At the r2SCAN meta-GGA level, La2Pb5Pd3 (Cmc21) shows a volumetric mass density of 10.83 g/cc, an energy relative to competing phases of -5 meV atom⁻¹, a cohesive energy of the solid of 4.04 eV atom⁻¹ and a N(E_F) of 0.46 per eV per atom.
According to r2SCAN+rVV10, HfNb2O7 (Ima2) has a volumetric mass density of 6.47 g/cc, an energy relative to competing phases of 42 meV atom⁻¹ and a cohesive energy of the solid of 7.19 eV atom⁻¹.
At the r2SCAN meta-GGA level, GeO2 (Pnma) shows a cell volume per atom of 12.1 A^3/atom. Experimentally, GeO2 (P42/mnm) has a volume of 9.21 Å³/atom (diffraction).
According to r2SCAN+rVV10, MoTe (R-3m) has a cell volume per atom of 22.8 A^3/atom.
At the r2SCAN meta-GGA level, BBeTa (P-6m2) shows a magnetic moment per atom of 0.00 Bohr magnetons per atom.
According to r2SCAN+U, AlCo2LaO5 (P3c1) has a cell volume per atom of 11.5 A^3/atom.
At the r2SCAN meta-GGA level, ZrO2 (C2/c) (no spin) shows a cell volume per atom of 15.6 A^3/atom. In the lab, ZrO2 (P21/c) shows a volume of 11.74 Å³/atom (diffraction).
According to r2SCAN meta-GGA, AlGe5 (Imm2) has a magnetic moment per atom of 0.00 Bohr magnetons per atom.
According to r2SCAN meta-GGA, Fe4N4Na (I4/m) has a maximum local magnetic moment of 3.01 μ_B, a spontaneous magnetization of 0.00 T, an abs((N_↑ − N_↓)/(N_↑ + N_↓)) at E_F of 0.00 % and an E(lowest non-FM order) − E(FM) of -407 meV per magnetic atom.
According to r2SCAN meta-GGA, SrCu4O3 (Pmmm) has a volumetric mass density of 6.40 g/cc, an energy relative to competing phases of 91 meV atom⁻¹, a cohesive energy of the solid of 4.31 eV atom⁻¹ and a N(E_F) of 0.19 per eV per atom.
According to the RPA on formation and cohesion (on r2SCAN's orbitals), monazite-type CaO4Se (P21/c) has a formation energy E_f at the RPA level of -1.88 eV atom⁻¹ and a RPA cohesive energy of 4.18 eV atom⁻¹. In experiments on CaO4Se (phase not stated), the formation enthalpy is -265.25 kcal/mol, or -1.9171 eV/atom (298 K).
According to r2SCAN meta-GGA, Li2Mo3N6Ni (P6322) (remark: the magnetic order is undecided) has a maximum local magnetic moment of 1.21 μ_B, a spontaneous magnetization of 0.14 T, an abs((N_↑ − N_↓)/(N_↑ + N_↓)) at E_F of 27 % and an E(lowest non-FM order) − E(FM) of 1 meV per magnetic atom.